Simulation summary

When HfGeSe₄ (I4₁/a, No. 88) is calculated with HISS (remark: doubtful), the theoretical energy gap is 0.31 eV.
When HfSnS₄ (I4̄, No. 82) is calculated with PET-MAD-S 1.6+D3(BJ) (machine-learned potential), the Voigt–Reuss–Hill shear modulus is 8.58 GPa, the Hill Young's modulus EH is 21.82 GPa, the C11 is 23.20 GPa, the C12 is 6.11 GPa, the C13 is 18.56 GPa and the C33 is 33.30 GPa.
When MnCo₂Pt (P4/mmm, No. 123) is calculated with SevenNet-l3i5 (machine-learned potential), the Voigt–Reuss–Hill shear modulus is 85.52 GPa, the Hill Young's modulus EH is 214.3 GPa, the C11 is 248.8 GPa, the C12 is 174.8 GPa, the C13 is 86.36 GPa and the C33 is 173.3 GPa.
When HfRhPdZn (I-4m2) is calculated with HSE06, the compression modulus is 178 GPa.
When Ir5Ni (P4/mmm) is calculated with PBEsol+DMFT, the largest screened d-shell local moment in the paramagnetic phase is 0.131 μB, the max. instantaneous d moment is 1.061 μB and the quasiparticle mass enhancement is 1.108.
We ran PET-MAD-S 1.6 (machine-learned potential) on TiMo₅RuAg (Pmm2, No. 25) (remark: without LO-TO splitting) and found that its top zone-centre optical mode is 300 1/cm.
When Sc₂AlN₃ (C2/m, No. 12) ([010]–[100] shear strain: +2.25%) is calculated with HSE06, the lowest optical-branch frequency at the BZ center (negative for an imaginary mode) is 87.71 1/cm.
When Ga2Al3N3P2 (R3m) is calculated with PET-OMAD-S (machine-learned potential), the formation energy is -0.62 eV atom⁻¹.
We ran PBEsol on Hg₂Be₃S₃Te₂ (R3m, No. 160) and found that its lowest optical-branch frequency at the BZ center (negative for an imaginary mode) is 10.93 1/cm.
When palladium monogermanide (R3̄m, No. 166) is calculated with PET-OMAD-S (machine-learned potential), the cell volume per atom is 17.0 Å³ per atom. In the lab, PdGe (Pnma) shows a volume of 15.75 Å³/atom (diffraction).
When HfSnSe (P4/nmm, No. 129) is calculated with WC (remark: doubtful), the average DOS within approximately ±0.2 eV of the Fermi level is 0.262 states/eV per atom.
We ran HSE06 on Ti₃Ir₂Pt (P4/mmm, No. 123) (biaxial ε∥ = -1.2%, (001) plane) (remark: without LO-TO splitting) and found that its top zone-centre optical mode is 312 1/cm.